monoclinic AlGaIn4P6 in Cm, #8, +1.5% uniaxial strain along [100] / DFT (PBE) / electron effective mass m* 0.07 mₑ
Ga3AlP2As2 in Amm2 / MACE-MPA-0 (machine-learned potential) / atomic volume 22 Å³/atom
tetragonal AlIn2N3 in I-4m2, #119 / DFT (r2SCAN) / θD^el 483.7 K
monoclinic NbTaCN in Pm, #6 / DFT (PBE) / DOS within ~0.2 eV of EF 0.536 states/eV per atom
tetradymite-type Sb2SeTe2, +3% biaxial strain in the (0001) plane, other dimensions held / LDA+SOC / calculated minimum direct band gap 0.358 eV [experiment: unstrained Sb2SeTe2 (R-3m): band gap 0.34 eV (296 K, optical transmission)]
tetragonal Zr2BiNaO6 in P4mm, #99 / DFT (PBE) (remark: doubtful) / orientationally averaged effective hole mass (harmonic average) 1.927 mₑ
GaAlN2 in Pmn21, at 4 GPa / DFT (PBEsol) / atomic volume 11 Å³/atom
rhombohedral AlCr2VO6 in R3, #146, -1% biaxial strain in the (0001) plane / SevenNet-0+D3(BJ) (machine-learned potential) (remark: not the ground state) / E_strained − E_unstrained 1.766 meV atom⁻¹ / average in-plane normal stress (+ tensile, − compressive) -2.909 GPa
orthorhombic AsTaF8 in Cmmm, #65 / PBE+D3(BJ) / calculated minimum direct band gap 2.788 eV
tetragonal SnCe2SiO8 in I-4m2, #119, +1% biaxial strain in the (110) plane / PBE0 / calculated minimum direct band gap 3.655 eV
tetragonal V2Ni2N in P4/mmm, #123 / DFT (PBEsol) / atomic volume 11 Å³/atom
InGaPAs in P3m1 / PET-MAD-S 1.6 (machine-learned potential) / wavenumber of the lowest-lying optical phonon at the Brillouin zone centre (negative if imaginary) 59.66 cm-1
Zr2Si6C5Ge3 in P3m1 / DFT (LDA) (remark: doubtful: it includes the strain energy of another functional's geometry) / formation energy per atom 0.1 eV per atom
B2PN, two-dimensional crystal, +3% biaxial strain in its plane / DFT (PBEsol) (remark: without LO-TO splitting) / highest-frequency Γ mode without LO–TO splitting 1120 cm-1
GeTe, two-dimensional crystal, +2% biaxial strain in its plane / HSE06@PBE / calculated VBM–CBM gap 1.3 eV
GaInSSe, two-dimensional crystal, +1% biaxial strain in its plane / DFT (r2SCAN) (remark: doubtful) / orientationally averaged effective hole mass (harmonic average) 0.336 mₑ
rhombohedral MoTiLi2O6 in R3, #146, +3% biaxial strain in the (11-20) plane / PET-OMAD-S+D3(BJ) (machine-learned potential) / atomic volume 10 Å³/atom
monoclinic PtTiSe4 in C2/m, #12 / PBE+D3(BJ) / atomic volume 21 Å³/atom
MgSnO2, two-dimensional crystal / PBE+D3 / calculated minimum direct band gap 3.155 eV
trigonal PtPb4C4Sn in P3m1, #156 / DFT (PBE) (remark: doubtful: it includes the strain energy of another functional's geometry) / formation energy per atom 1.2 eV per atom
trigonal ZnCdMg2O4 in P3m1, #156 / PBE+U / atomic volume 13 Å³/atom
AsP, two-dimensional crystal / DFT (PBE) / ionization energy 4.5 eV
LiNbO3-type TiMnO3 / rigid-ion Morse (force field) / atomic volume 11 Å³/atom [experiment: TiMnO3 (R-3): volume 10.89 Å³/atom (diffraction)]
tetragonal NbYO4 in I-4m2, #119, -1.2% biaxial strain in the (100) plane / DFT (PBEsol) / c lattice constant 10.81 Å / D_calc 4.757 g/cm^3 / mean nearest-neighbour (NN) spacing 1.997 Å / shortest Y–neighbor distance in the first coordination shell 2.122 Å / longest Y bond length in the first coordination shell 2.139 Å / lattice strain perpendicular to the (100) planes 0.827 % [experiment: unstrained NbYO4 (C2/c): density 5.52 g/cm³]
cubic ZnS / DFT (PBEsol) (remark: without LO-TO splitting) / highest-frequency Γ mode without LO–TO splitting 280 cm-1 [experiment: highest zone-centre phonon 278 cm⁻¹ (at 16 K, by Raman scattering)]
tetragonal CuCo2Fe in P4/mmm, #123 / DFT (LDA) / magnetic moment 1.4 Bohr magnetons per atom
Pb2BiTaO6 in Amm2, +3.38% shear strain between [001] and [100] / rSCAN / orientationally averaged effective hole mass (harmonic average) 0.651 mₑ / E_strained − E_unstrained -0.296 meV atom⁻¹ / shear stress -0.069 GPa
NbP in I41md, +1.5% biaxial strain in the (100) plane / DFT (PBE) / E_strained − E_unstrained 6.875 meV atom⁻¹ / average in-plane normal stress (+ tensile, − compressive) 4.456 GPa
WPBr in P-6m2, on the lattice of WPCl / r2SCAN+rVV10 / DOS within ~0.2 eV of EF 0.706 states/eV per atom
FeBi2SnO6 in Cm / DFT (PBE) (remark: not the ground state) / magnetic moment 0.4 Bohr magnetons per atom
B27 TiSi, -2.25% biaxial strain in the (001) plane / DFT (PBE) / DOS within ~0.2 eV of EF 0.318 states/eV per atom / E_strained − E_unstrained 16.38 meV atom⁻¹ / average in-plane normal stress (+ tensile, − compressive) -7.827 GPa
rhombohedral InTlHg4Sr2 in R-3m, #166, -1.2% uniaxial strain along [0001] / DFT (PBE) / DOS within ~0.2 eV of EF 0.532 states/eV per atom / E_strained − E_unstrained 0.331 meV atom⁻¹ / uniaxial stress (+ tensile, − compressive) -0.343 GPa